First-principles data

ordered In0.2Ga0.4Al0.4Sb(11-20) surface in R3m, rhombohedral, thickness t = 8.9 Å by PBE+D4 -> calculated direct gap Eg,dir 0.984 eV
stishovite (SiO2) in P42/mnm, N substituting for O, under +1% of biaxial strain in the (001) plane, 6.25% N by HSEsol -> calculated widest DOS gap near the Fermi level EF 4.274 eV, calculated HOMO-LUMO gap 2.692 eV, total spin moment ms of the cell 1 μ_B, largest atomic spin magnetic moment 0.598 μ_B; vs experiment: undoped SiO2 (P42/mnm): optical gap = 8.75 eV (single crystal, 290 K, optical absorption threshold)
SnSi2 in P3m1, trigonal, neutral vacant Si site (Va_Si) (next to 1 Si and 3 Sn), 24-atom cell, Sn-rich growth conditions by DFT-r2SCAN (remark: doubtful: it includes the strain energy of another functional's geometry) -> E_f 2.04 eV
GeSiO4 in Pmn21, (100) surface, 4.2 Å film by HSE06@PBE -> E_vac − E_VBM 8.56 eV
ordered Ga0.8Al0.2As0.8Sb0.2 in Cm, monoclinic by MACE-MPA-0 (machine-learned potential) -> volume 24.7 Å³/atom
CsFe2As2 in I4/mmm by DFT (LDA) -> magnetization M 0.32 μB per atom
PbSn(001) surface in Pmma, orthorhombic, thickness t = 13.4 Å by WC -> electronic density of states near the Fermi level (within about 0.2 eV) 0.708 states/eV per atom
ordered Ga0.4Al0.6P0.6As0.4 in Cm, monoclinic, neutral vacant Ga site (Va_Ga) (next to 2 As and 2 P), 30-atom supercell by DFT-PBE -> mean outward displacement of first-shell atoms from the defect site -0.121 Å, maximum host-atom displacement 0.208 Å
ScGa3O6 in R3, neutral Ga vacancy (site 3 of 3), 40-atom cell by DFT-PBEsol -> total spin moment ms of the cell 3 μ_B, largest atomic spin magnetic moment 0.469 μ_B
BaCaF4 in R-3m, (11-20) surface, 8.3 Å film by PBE0@PBE -> electron affinity (EA) 0.46 eV
MoRe3S4Te4 in R3m, rhombohedral, Sb incorporated on the Mo sublattice (Sb_Mo), 1 in every 4 substituted by r2SCAN+D3(BJ) (remark: doubtful: it includes the strain energy of another functional's geometry) -> ΔE_sub 3.03 eV
MgCdZnO3(11-20) surface in P3m1, trigonal, thickness t = 6.6 Å by DFT-PBEsol -> surface energy σ 0.95 J/m2
Ge2Sc2Te5 in P-3m1, trigonal, neutral interstitial H atom (H_i), 36-atom supercell by rVV10 -> total spin moment ms of the cell 1 μ_B
Ga2SeS in P63mc, sheet, 2 layers by DFT-PBE (remark: doubtful) -> electron affinity (EA) 4.26 eV
Si3GeSn2 in Imm2, (100) surface, 4.1 Å film, hydrogen-capped by PET-OMat-S (machine-learned potential) -> surface formation energy with respect to the bulk and H2 molecules 0.140 J/m2
orthorhombic TiPd martensite(001) surface, thickness t = 9.8 Å by optB86b-vdW -> electronic density of states near the Fermi level (within about 0.2 eV) 1.233 states/eV per atom
ordered MgSe0.25Te0.75(010) surface in Cm, monoclinic, thickness t = 11.3 Å by DFT (LDA) -> electron affinity (EA) 3.58 eV
Ba3HfZr2O9 in P4/mmm, tetragonal, Pb incorporated on the Ba sublattice (Pb_Ba) (site 1 of 2), 1 in every 6 substituted by DFT-PBE -> ΔE_sub 4.00 eV
Pt6STe5(010) surface in Cm, monoclinic, thickness t = 17.5 Å by DFT-PBEsol -> electronic density of states near the Fermi level (within about 0.2 eV) 0.439 states/eV per atom
Ir2P in Fm-3m, (111) surface, 16.1 Å film by DFT-PBE -> surface energy σ 1.83 J/m2
rutile germanium(IV) oxide in P4_2/mnm, tetragonal by DFT-r2SCAN -> calculated Eg 1.90 eV; vs experiment: band gap = 4.68 eV (rutile, 10 K, optical absorption)
HfNbCN in R3m, rhombohedral, neutral vacant C site (Va_C), 28-atom supercell by DFT-r2SCAN -> electronic density of states near the Fermi level (within about 0.4 eV) 0.353 states/eV per atom
Ni3Zn2Sn2(001) surface in C2/m, monoclinic, thickness t = 4.7 Å by DFT (LDA) -> work function φ 3.91 eV
Mg2PtSi in P6_3/mmc, hexagonal by DFT (LDA) -> volume 16.4 Å³/atom; vs experiment: volume = 16.73 Å³/atom (diffraction)